DFT results

## Ti2HfNbRu4 (space group P4/mmm)
PBEsol results
single-crystal elastic constant C33: 396.1 GPa
single-crystal elastic constant C44: 86.45 GPa
polycrystalline Poisson's ratio ν (Hill average): 0.313
v_L (polycrystal): 5.866 km s⁻¹
aggregate shear-wave velocity V_S: 3.062 km s⁻¹
Debye temperature Θ_D from the average sound velocity: 412.8 K

## AlNb2Ru3 (space group P4/mmm)
PBEsol results
single-crystal elastic constant C33: 367.0 GPa
single-crystal elastic constant C44: 90.96 GPa
polycrystalline Poisson's ratio ν (Hill average): 0.343
v_L (polycrystal): 6.069 km s⁻¹
aggregate shear-wave velocity V_S: 2.964 km s⁻¹
Debye temperature Θ_D from the average sound velocity: 404.3 K

## CsNaPH (space group P3m1)
PBEsol results
single-crystal elastic constant C33: 19.87 GPa
single-crystal elastic constant C44: 8.61 GPa
polycrystalline Poisson's ratio ν (Hill average): 0.254
v_L (polycrystal): 3.140 km s⁻¹
aggregate shear-wave velocity V_S: 1.804 km s⁻¹
Debye temperature Θ_D from the average sound velocity: 200.8 K

## SrPtSi3 (space group I4mm)
r2SCAN results
single-crystal elastic constant C33: 189.2 GPa
single-crystal elastic constant C44: 67.94 GPa
polycrystalline Poisson's ratio ν (Hill average): 0.272
v_L (polycrystal): 5.278 km s⁻¹
aggregate shear-wave velocity V_S: 2.956 km s⁻¹
Debye temperature Θ_D from the average sound velocity: 370.2 K
observed: Debye temperature 343 K (polycrystal, calorimetric, low-temperature heat capacity)